First-principles data

Compound	Symmetry	System	Functional	Remark	Result	experimental value
β-indium(II) selenide	-	Sc<sub>In</sub>, 1 in every 16 substituted	PET-OMat-S (machine-learned potential)	doubtful: it includes the strain energy of another functional's geometry	energy of substitution -1.26 eV	-
orthorhombic InSbTe<sub>3</sub>	Pnma, #62	isolated sheet, 1 ML	BEEF-vdW	-	directional harmonic mean hole mass ⟨1/m<sub>h</sub>*⟩⁻¹ 0.360 m_e	-
Sr3IrO6	P21/c	neutral Sr vacancy (8-fold site), 40-atom cell	optB88-vdW	not the ground state; doubtful: the moment doesn't fit the electron count, so bands are partly filled on this k-mesh	total spin moment per cell 9.843 μB; max. atomic spin moment m<sub>s</sub> 1.373 μB	-
RbLi2F3	I4/mmm	(100) surface, 7.7 Å film	optPBE-vdW	-	E<sub>vac</sub> − E<sub>CBM</sub> 1.69 eV	-
rhombohedral InGa<sub>4</sub>P<sub>5</sub>	R3m, #160	-	r2SCAN	-	volume 21.3 Å³/atom	-
monoclinic CoCu<sub>4</sub>Al<sub>5</sub>	C2/m, #12	(010) surface, 4.0 Å thick	HISS	doubtful: it includes the strain energy of another functional's geometry	γ<sub>surf</sub> 1.23 J/m^2	-
NaLiZnSe2(010) surface	#12	8.1 Å thick film	r2SCAN+D3(BJ)-ATM	-	ionisation energy 5.01 eV	-
monoclinic Cu<sub>2</sub>Ag<sub>3</sub>PdSn<sub>2</sub>	Pm, #6	-	r2SCAN+rVV10	-	calculated band gap 0.00 eV	-
CuSe2Cl	P21/c	-	r2SCAN+D3(BJ)-ATM	-	m<sub>e</sub>* 0.83 m_e	-
tetragonal TiRh<sub>4</sub>Al<sub>5</sub>	P4/mmm, #123	neutral V<sub>Al</sub> (site 2 of 3), periodic cell with 40 atoms	r2SCAN+SOC	-	electronic DOS in a window of about ±0.4 eV centered on the Fermi energy 0.343 states/eV per atom	-
Mg2CdZnO4	I-42m	(100) surface, 7.1 Å film	HSE06	-	calculated direct band gap 0.799 eV	-
hedyphane (Ca<sub>2</sub>Pb<sub>3</sub>As<sub>3</sub>O<sub>12</sub>Cl)	-	-	LDA	doubtful: it includes the strain energy of another functional's geometry	E<sub>form</sub> -2.05 eV per atom	-
ScCoTiSi2	C2/m	neutral Ti-on-Si antisite (3-fold site), 30-atom cell	r2SCAN	-	mean outward relaxation of the nearest neighbours around the defect 0.265 angstrom; greatest distance moved by any host atom 0.699 angstrom	-
trigonal BaMgO<sub>2</sub>	P3<sub>1</sub>21, #152	-	SevenNet-0 (machine-learned potential)	-	E<sub>form</sub> -2.59 eV per atom	-
K2NaNbO4	I-4	(100) surface, 5.7 Å film	SevenNet-l3i5 (machine-learned potential)	-	γ<sub>surf</sub> 0.21 J/m^2	-
Ti8C3N4	C2/m	P substituting for C (site 2 of 2), 1 in 6	r2SCAN	-	lattice parameter a 8.640 angstrom; b lattice parameter 8.645 angstrom; lattice parameter c 6.103 angstrom; average of the 6 shortest interatomic distances from the doping site 2.290 angstrom; relative variation of the volume per atom 3.874 %	-
rhombohedral Ca<sub>3</sub>Co<sub>2</sub>O<sub>6</sub>	R-3c, #167	-	HISS	-	calculated energy of the lowest unoccupied state relative to the highest occupied state 3.129 eV; max. atomic spin moment m<sub>s</sub> 3.164 μB	ordered moment 5.1 μB (rhombohedral, single crystal, for Co, single-crystal magnetization)
WMoS2Se2	C2/m	sheet, 2 layers	HSE06+D3	-	energy of cleavage 0.32 J/m^2	-
Ga6AlP5As2	Cm	neutral As vacancy (site 2 of 2), 42-atom cell, from the pure elements	PBEsol+D3(BJ)	doubtful: it includes the strain energy of another functional's geometry	E<sub>form</sub> 3.53 eV	-
tetragonal Ni<sub>8</sub>Cu	I4/mmm, #139	(110) surface, 15.6 Å thick	PBEsol	-	γ<sub>surf</sub> 2.67 J/m^2	-
hexagonal ZrI<sub>3</sub> (zirconium(III) iodide)	P6<sub>3</sub>/mcm, #193	Te<sub>I</sub>, doped with 16.7% tellurium	rVV10	-	calculated energy of the lowest unoccupied state relative to the highest occupied state 0.000 eV	-
rhombohedral Sc<sub>4</sub>PtCu<sub>2</sub>Al	R-3m, #166	(11-20) surface, 6.9 Å thick	HSE06	-	calculated band gap 0.00 eV	-
hexagonal SrRuGe<sub>3</sub>	P6<sub>3</sub>/mmc, #194	(11-20) surface, 9.2 Å thick	PBEsol	-	electronic DOS in a window of about ±0.2 eV centered on the Fermi energy 0.523 states/eV per atom	-
anti-NiAs-type niobium mononitride	-	Ba<sub>Nb</sub>, 1 in every 24 substituted	r2SCAN	-	electronic DOS in a window of about ±0.4 eV centered on the Fermi energy 0.238 states/eV per atom	-
trigonal Al<sub>2</sub>B<sub>2</sub>P<sub>3</sub>As	P3m1, #156	(11-20) surface, 3.5 Å thick	r2SCAN	-	ionisation energy 5.56 eV	-
trigonal Cr<sub>2</sub>SbTe<sub>6</sub>	P-31m, #162	(11-20) surface, 3.5 Å thick	HSE06	not the ground state; doubtful	degree of spin polarisation around E<sub>F</sub> 99.35 %	-
tetragonal Zn<sub>5</sub>S<sub>4</sub>Te	I-4, #82	-	r2SCAN	-	calculated band gap 2.37 eV	-
tetragonal BaPt<sub>4</sub>In<sub>6</sub>	I-42m, #121	-	r2SCAN	-	lattice parameter a 7.114 angstrom; lattice parameter c 9.996 angstrom; density 10.55 g cm⁻³; ⟨d<sub>NN</sub>⟩ 2.741 angstrom; shortest interatomic distance 2.657 angstrom	-
wurtzite magnesium telluride	-	In<sub>Mg</sub>, 1 in every 18 substituted	mBJ	-	total spin moment per cell 0.998 μB; max. atomic spin moment m<sub>s</sub> 0.274 μB	-
macedonite (lead titanium oxide)	-	Rh<sub>Pb</sub>, 1 in every 8 substituted	r2SCAN	-	total spin moment per cell 1 μB; max. atomic spin moment m<sub>s</sub> 0.754 μB	-
rhombohedral PtTe	R-3m, #166	I<sub>Te</sub>, 1 in every 26 substituted	LDA	-	electronic DOS in a window of about ±0.4 eV centered on the Fermi energy 0.444 states/eV per atom	-
tetragonal Zn<sub>3</sub>Se<sub>2</sub>Te	I-4m2, #119	-	PBEsol	-	m<sub>e</sub>* 0.09 m_e	-